First-principles data

1. rock-salt SnTe [Fm-3m, #225]: AM05 volume 31.2 Å³ per atom [measured: volume 31.55 Å³/atom (diffraction)]
2. Ti₂YN₃ [I4/mmm, #139]: DFT (r2SCAN) volume 11.3 Å³ per atom
3. FeBi2 [I4/mcm]: TM volume 22.3 Å³ per atom
4. In2GaAlP4 [P3m1]: PET-OMAD-S (machine-learned potential) volume 22.8 Å³ per atom
5. SnPbSTe [P2₁/m, #11]: DFT-PBEsol volume 28.2 Å³ per atom
6. PtRb₂Te₂ [Immm, #71]: PET-MAD-S 1.6 (machine-learned potential) volume 35.4 Å³ per atom
7. ScLuB₂O₆ [R-3, #148]: PET-OMAD-S (machine-learned potential) volume 10.7 Å³ per atom
8. CsCuO2 [Cmcm]: DFT-PBEsol volume 21.4 Å³ per atom [measured: volume 21.59 Å³/atom (diffraction)]
9. WMo₂N₆ [C222, #21]: MACE-MPA-0 (machine-learned potential) volume 21.3 Å³ per atom
10. Pd₂Si [P-62m, #189]: hybrid DFT (HSE06) volume 14.0 Å³ per atom [measured: volume 13.94 Å³/atom (diffraction)]
11. Ba2ZnCuP2 [P-6m2]: HISS volume 24.0 Å³ per atom
12. NiZr₃O [Cmcm, #63]: HISS volume 15.9 Å³ per atom
13. V2IrC [R3m], -0.5% uniaxial strain along [11-20]: hybrid DFT (HSE06) volume 11.1 Å³ per atom
14. tetragonal CHN: r²SCAN+D3(BJ) (remark: doubtful: two programs disagree under rVV10) volume 12.8 Å³ per atom
15. Cd2Hg3Zn3Te8 [P3m1]: DFT (r2SCAN) volume 32.8 Å³ per atom
16. ordered Ga₀.₇₅Al₀.₂₅P₀.₅As₀.₅ [Pmm2, #25], at 1.5 GPa: DFT (LDA) volume 20.6 Å³ per atom
17. ordered Ta₀.₅Nb₀.₅C [Pmmn, #59]: DFT-PBEsol volume 11.0 Å³ per atom
18. Mg₂Cs₂Si₂O₇ [P-31m, #162]: LAK volume 13.2 Å³ per atom
19. CuZrGe₂ [P4/nmm, #129]: BLYP volume 17.9 Å³ per atom
20. Rh₃Zr₂Y [P4/mmm, #123]: hybrid DFT (HSE06) volume 18.6 Å³ per atom
21. BiZn₃Sr₃As₂H₃ [R3, #146], at 5 GPa: PBEsol+U volume 17.5 Å³ per atom
22. Pt₄VMnMo₂ [Cmmm, #65]: DFT (r2SCAN) (remark: doubtful) volume 14.8 Å³ per atom
23. wurtzite GaP: DFT-PBEsol volume 20.1 Å³ per atom [measured: GaP (F-43m): volume 20.24 Å³/atom (diffraction)]
24. CuSr [Cmcm, #63]: SevenNet-0 (machine-learned potential) volume 28.4 Å³ per atom